formula	symmetry	case	theory	remark	result	observed
beta-KSiH3	-	-	PBE0	-	theoretical widest band gap in the vicinity of the Fermi level 4.015 eV; theoretical E_LUMO − E_HOMO 4.015 eV	-
K2TlFeO4	#82	Pb_{Fe}, 1 of 4 replaced	DFT-r2SCAN	not the ground state	unit-cell parameter a 5.992 Å; lattice parameter c 8.008 Å; avg. dopant–NN distance (4 neighbors) 2.159 Å; ΔV_atom/V_atom 4.324 %	-
NiAs-type AlP	P63/mmc	-	DFT-PBEsol	-	volume per atom 15.9 Å³ per atom	-
karrooite (MgTi2O5)	#63	Co_{Ti}, 1 of 12 replaced	DFT (LDA)	-	theoretical widest band gap in the vicinity of the Fermi level 0.810 eV; theoretical E_LUMO − E_HOMO 0.122 eV	undoped MgTi2O5 (pseudobrookite, Cmcm): band gap 3.4 eV
Fe3Ni2	Pmna	(001) surface, 11.3 Å film	DFT-HSE06	-	net magnetization 2.11 μ_B/atom	-
Na2H4BO4Cl	P4/nmm	Te substituting for Cl, 1 in 4	DFT-HSE06	-	theoretical widest band gap in the vicinity of the Fermi level 3.999 eV; theoretical E_LUMO − E_HOMO 0.715 eV; total spin magnetic moment of the cell 1 μB; largest local magnetic moment (spin contribution) 0.576 μB	-
CsTlSe2	#140	-	DFT-r2SCAN	-	second-order elastic constant C33 65.10 GPa; second-order elastic constant C44 8.67 GPa; polycrystalline Poisson's ratio ν (Hill average) 0.269; polycrystalline longitudinal elastic wave velocity vl 2.380 km s⁻¹; shear sound speed (polycrystalline) 1.339 km s⁻¹; Debye temperature from elastic wave velocities 135.7 K	-
AgCuZnGeTe4	#82	-	DFT-PBEsol	-	DOS within ~0.4 eV of EF 0.195 states/eV per atom	-
SrLaAgSe3	P21/m	-	DFT-HSE06	-	theoretical bandgap energy 1.97 eV	-
Ti3NbCo8	#8	Ta_{Ti} (next to 12 Co and 4 Ti), 1 of 9 replaced	BEEF-vdW	doubtful: the cells may differ in a second way, such as a distortion that only some of them made, so their differences needn't come from the stated change	DOS within ~0.4 eV of EF 1.393 states/eV per atom	-
NpOs2Si2	I4/mmm	-	DFT-PBEsol	-	unit-cell parameter a 4.109 Å; lattice parameter c 9.618 Å	-
WMoCrC3	#156	(11-20) surface, slab thickness = 5.7 Å	DFT-r2SCAN	-	vacuum work function 4.44 eV	-
Y3ScO6	#36	V_{Sc}×, 40-atom supercell, elemental reference states	MACE-MPA-0 (machine-learned potential)	-	defect formation energy 9.99 eV	-
Ca3LaGe2	#26	(110) surface, slab thickness = 12.7 Å	DFT-r2SCAN	-	specific surface energy 0.90 J m⁻²	-
Zn7S5Te2	#8	V_{Zn}× (site 3 of 7), 28-site supercell	HISS	doubtful: the moment doesn't fit the electron count, so bands are partly filled on this k-mesh	theoretical widest band gap in the vicinity of the Fermi level 2.376 eV; theoretical E_LUMO − E_HOMO 0.000 eV; total spin magnetic moment of the cell 1 μB; largest local magnetic moment (spin contribution) 0.485 μB	-
CdO	#223	(111) surface, slab thickness = 7.2 Å	DFT-r2SCAN	-	conduction band minimum below the vacuum level 4.74 eV	-
TaNb7N4	#156	C_{N} (site 2 of 4), 1 of 16 replaced	DFT-r2SCAN	-	substitution energy E_sub 0.58 eV	-
Hf2Ge	I4/mcm	(101) surface, 8.2 Å film	DFT (LDA)	doubtful: it includes the strain energy of another functional's geometry	specific surface energy 2.41 J m⁻²	-
Li2NiO2	-	slab model of the (0001) surface, around 10 Å in thickness	DFT-PBEsol	-	theoretical bandgap energy 1.22 eV	-
LaSnSe	#129	Se_{Sn}×, 24-atom supercell, elemental reference states	DFT-r2SCAN	doubtful	defect formation energy -1.15 eV	-
Hf2ZrGeO8	#121	F_{i}×, 24-atom supercell, elemental reference states	DFT-PBEsol	-	defect formation energy 0.94 eV	-
Ca2Pb	Pnma	(100) surface, 18.4 Å film	DFT-HSE06	-	theoretical bandgap energy 0.39 eV	bulk Ca2Pb (PbCl2 type, Pnma): band gap 0.46 eV
AgIrTe2	#166	-	evGW0@r2SCAN	doubtful: the step to a band edge, which was taken from another method's bands, may not hold here	theoretical bandgap energy 0.96 eV	-
HfTi2Al4	#139	(101) surface, slab thickness = 4.1 Å	DFT-r2SCAN	-	average nearest-neighbor distance ⟨dNN⟩ 2.638 Å; geometric slab thickness excluding atomic radii 2.375 Å	-
Pt2CuAl3	#115	Ga_{Al} (next to 4 Pt), 1 of 12 replaced	HISS	-	DOS within ~0.4 eV of EF 0.303 states/eV per atom	-
BaSr2Mg3O6	#5	-	DFT-HSE06	-	E_form -2.65 eV/atom	-
In2AsSb	Pmc21	(110) surface, 3.9 Å film	DFT-r2SCAN	-	theoretical bandgap energy 1.56 eV	InAs0.50Sb0.50 (alloy, zinc blende, F-43m): band gap 0.11 eV (film, 5 K, magneto-infrared transmission)
tetragonal CrB	I41/amd	(100) surface, 5.8 Å film	DFT-r2SCAN	doubtful	net magnetization 0.48 μ_B/atom	-
Ti4MoRu3	#123	Nb_{Ti} (next to 8 Ru), 1 of 16 replaced	HSEsol	-	DOS within ~0.4 eV of EF 0.417 states/eV per atom	-
RhGaSb	#216	(110) surface, slab thickness = 6.5 Å	DFT-PBEsol	-	specific surface energy 1.01 J m⁻²	-
Hf4CoAg	P4/mmm	-	DFT-r2SCAN	doubtful	incompressibility 124 GPa	-
V7Sn	#139	(100) surface, slab thickness = 10.6 Å	DFT-r2SCAN	-	DOS within ~0.2 eV of EF 1.290 states/eV per atom	-